Simulation summary

lutetium nickel borocarbide (I4/mmm) by anisotropic Eliashberg theory in PBEsol → Tc (aniso. Eliashberg) 13.9 K; vs experiment: superconducting temperature = 16.5 K (single crystal)
Ti₄N₃ (Cmmm) by anisotropic Eliashberg theory in PBEsol → Tc (aniso. Eliashberg) 1.0 K
titanium nitride by anisotropic Eliashberg theory in PBEsol → Tc (aniso. Eliashberg) 9.1 K; vs experiment: superconducting temperature = 4.86 K
TlIn8Pb2 (I4/mmm) by anisotropic Eliashberg theory in PBEsol → Tc (aniso. Eliashberg) 3.9 K
Ti₈N₇ (Fm3̄m) by anisotropic Eliashberg theory in PBEsol → Tc (aniso. Eliashberg) 18.8 K
ZrNb₂C₃ (Immm) by anisotropic Eliashberg theory in PBEsol → Tc (aniso. Eliashberg) 6.1 K
Ra₅ThAu₂Hg₂ (P4/mmm) by anisotropic Eliashberg theory in PBEsol → Tc (aniso. Eliashberg) 1.2 K
InGaPb₂ (P2/c) by anisotropic Eliashberg theory in PBEsol → Tc (aniso. Eliashberg) 5.0 K
Fr2Rb2Se (R-3m) by anisotropic Eliashberg theory in PBEsol → Tc (aniso. Eliashberg) 0.0 K
Li₂Nb₅Pd (P4/nmm) by anisotropic Eliashberg theory in PBEsol → Tc (aniso. Eliashberg) 8.3 K
Pd₄Be₇Si (P3̄m1) by anisotropic Eliashberg theory in PBEsol → Tc (aniso. Eliashberg) 1.3 K
rock-salt ScS (Fm-3m) by anisotropic Eliashberg theory in PBEsol → Tc (aniso. Eliashberg) 6.2 K; vs experiment: superconducting temperature = 4.8 K (by specific heat, on a polycrystal)
PdZnAs (F4̄3m) by anisotropic Eliashberg theory in PBEsol → Tc (aniso. Eliashberg) 4.7 K
BiSnSe₃ (P2₁/m) by anisotropic Eliashberg theory in PBEsol → Tc (aniso. Eliashberg) 2.6 K
SnMo₆S₈ Chevrel phase by anisotropic Eliashberg theory in PBEsol → Tc (aniso. Eliashberg) 9.6 K; vs experiment: superconducting temperature = 12 K (Chevrel phase, rhombohedral, approximate value)
RaThHg₂Pb₂ (P6̄m2) by anisotropic Eliashberg theory in PBEsol → Tc (aniso. Eliashberg) 0.0 K